Calculated properties

With DFT-r2SCAN, we obtain for the monoclinic SiGeN$_2$O(100) surface (P2$_1$) (thickness t = 9.5 Å) a surface energy of 1.8 J m-2.
Calculations on the neutral point defect Se$_{\mathrm{Sn}}$ in trigonal Cd$_2$SnSe$_3$ (P-3m1) (periodic cell with 24 atoms) with DFT-PBE yield a density of states within about 0.4 eV of the Fermi energy of 0.121 states/eV per atom.
As measured, Si3N4 (P31c) has an optical gap of 5.6 eV (powder, diffuse reflectance edge). With DFT-HSE06, we obtain for α-Si3N4 (P31c) a calculated largest gap near E$_F$ of 6.127 eV and a calculated electronic gap between occupied and empty levels of 6.127 eV.
Experimentally, undoped SiC (24R, R3m) has a band gap of 2.73 eV (8 K, exciton energy gap). With optB86b-vdW, we obtain for the point defect B$_{\mathrm{C}}$ (site 5 of 8) in 24R-SiC (R3m) (4.17% B doping) a calculated largest gap near E$_F$ of 1.101 eV and a calculated electronic gap between occupied and empty levels of 0.000 eV.
Calculations on the (10-10) surface of Sc2InGaO6 (P-3m1) (8.7 Å film) with DFT-HSE06 yield an E$_{vac}$ − E$_{CBM}$ of 3.4 eV.
With PET-MAD-S 1.6 (machine-learned potential), we obtain for rhombohedral Cd$_2$Al$_4$Se$_7$S (R3m) a ΔH$_f$ of -1.0 eV/atom.
With DFT-PBEsol, we obtain for the (11-20) surface of CsRbH2 (R-3m) (8.6 Å film) a calculated band gap of 2.1 eV.
With DFT-PBEsol, we obtain for the rhombohedral SnGeSeTe(11-20) surface (R3m) (thickness t = 4.2 Å) an E$_{vac}$ − E$_{CBM}$ of 3.9 eV.
With PBE+D3(BJ), we obtain for an atomically thin sheet of kawazulite (Bi$_2$Te$_2$Se) (thickness of 2 layers) an E$_{vac}$ − E$_{CBM}$ of 4.6 eV.
With DFT-PBEsol, we obtain for orthorhombic W$_2$MoS$_8$O (Cmmm) a calculated band gap of 0.0 eV.
Calculations on an atomically thin sheet of tetragonal ordered Sn$_{0.5}$Ge$_{0.5}$S$_2$ (I4$_1$/a) (thickness of 3 layers) with rev-vdW-DF2 (remark: doubtful) yield a direction-averaged hole mass m$_h$ (harmonic mean) of 0.881 m0.
Experiment gives bulk In0.5Ga0.5As (alloy, F-43m) a band gap of 0.75 eV. With DFT (LDA), we obtain for the CuPt-type In$_{0.5}$Ga$_{0.5}$As(11-20) surface (thickness t = 8.4 Å) a calculated direct gap E$_g$,dir of 0.922 eV.
Calculations on RuNiSi2 (P21) with DFT-PBEsol yield a volume per atom of 12 Å³/atom.
Calculations on rhombohedral ordered PbSe$_{0.5}$Te$_{0.5}$ (R-3m) with DFT-PBE (remark: doubtful: it includes the strain energy of another functional's geometry) yield a ΔH$_f$ of -0.5 eV/atom.
With DFT (LDA), we obtain for NaZn2Ga2 (I4/mmm) a density of states within about 0.2 eV of the Fermi energy of 0.412 states/eV per atom.
Calculations on the (11-20) surface of In2AlPAs2 (P3m1) (6.3 Å film) with PBEsol+D3 (remark: doubtful: it includes the strain energy of another functional's geometry) yield a surface energy of 0.8 J m-2.
With DFT-PBE, we obtain for the (100) surface of HgLiTe (Pnma) (7.8 Å film) (remark: doubtful: the cells may differ in a second way, such as a distortion that only some of them made, so their differences needn't come from the stated change) a surface energy of 0.4 J m-2.
With DFT-r2SCAN, we obtain for TiCo2InN (P4/mmm) a density of states within about 0.4 eV of the Fermi energy of 0.584 states/eV per atom, a spin polarization around the Fermi energy of -32.42 % and a maximum site-projected spin moment of 1.397 Bohr magnetons.
With DFT (LDA), we obtain for the point defect Pb$_{\mathrm{In}}$ in 3R-AgInO$_2$ (substitution level 1/7) (remark: doubtful: it includes the strain energy of another functional's geometry) a substitution energy of 1.9 eV.
Calculations on the double perovskite MgLa$_2$TiO$_6$(010) surface (thickness t = 8.4 Å) with DFT (LDA) (remark: doubtful: it includes the strain energy of another functional's geometry) yield a surface energy of 1.4 J m-2.
Calculations on tetragonal TaCo$_2$Al (P4/mmm) with PET-OMAD-S (machine-learned potential) yield a volume per atom of 12 Å³/atom.
With PET-MAD-S 1.6 (machine-learned potential), we obtain for the neutral point defect Ge$_{\mathrm{C}}$ in hexagonal Si$_2$CGe (P6$_3$mc) (32-atom supercell, elemental reference states) a defect formation enthalpy ΔH$_f$ of 0.2 eV.
With MACE-MPA-0 (machine-learned potential), we obtain for the (100) surface of IrPt (C2/m) (18.0 Å film) a surface energy of 2.0 J m-2.
With DFT-PBEsol, we obtain for the point defect Sn$_{\mathrm{Al}}$ in CsCl-type FeAl (substitution level 1/16) (remark: doubtful: it includes the strain energy of another functional's geometry) a substitution energy of 1.2 eV.
Calculations on monoclinic PbTaSi$_2$C$_2$Ge$_2$ (P2) with DFT-PBE (remark: doubtful: the cell and its end members may not have kept one structure) yield an alloy formation enthalpy from the Cmm2 parent compounds PbSi$_3$C$_2$Ge$_2$ and PbTa$_3$C$_2$Ge$_2$ of 26.06 meV atom⁻¹.
In the lab, CoTi (Pm-3m) shows a formation enthalpy of -82.6 kJ/mol, or -0.428 eV/atom (298 K, direct synthesis calorimetry). Calculations on cubic CoTi (Pm-3m) with DFT-PBEsol yield a ΔH$_f$ of -0.4 eV/atom.
In the lab, SiO2 (amorphous) shows an electron affinity of 0.9 eV (300 K, approximate). With DFT-PBEsol, we obtain for the orthorhombic SiO$_2$(110) surface (C222$_1$) (thickness t = 4.3 Å) an E$_{vac}$ − E$_{CBM}$ of 2.8 eV.
In the lab, ZnO (P63mc) shows a volume of 11.90 Å³/atom (293 K, diffraction). Calculations on body-centered tetragonal ZnO with MACE-MPA-0 (machine-learned potential) yield a volume per atom of 13 Å³/atom.
Calculations on the neutral point defect Va$_{\mathrm{Zn}}$ (site 2 of 3) in monoclinic ordered Cd$_{0.4}$Zn$_{0.6}$S (Cm) (periodic cell with 30 atoms) with DFT (LDA) (remark: doubtful: the moment doesn't fit the electron count, so bands are partly filled on this k-mesh) yield a net spin magnetic moment per cell of 1.589 Bohr magnetons and a maximum site-projected spin moment of 0.163 Bohr magnetons.
When CdO (phase not stated) is measured, the band gap is 0.84 eV (low-temperature data where available). With DFT-HSE06, we obtain for cubic CdO (F-43m) a calculated largest gap near E$_F$ of 1.001 eV and a calculated electronic gap between occupied and empty levels of 1.001 eV.
Calculations on the (010) surface of CoNiCu (Imm2) (3.5 Å film) with DFT-PBEsol yield a surface energy of 2.4 J m-2.
With PET-OMAD-S (machine-learned potential), we obtain for hexagonal Sc$_2$CuGeN$_4$ (P-6m2) a ΔH$_f$ of -0.6 eV/atom.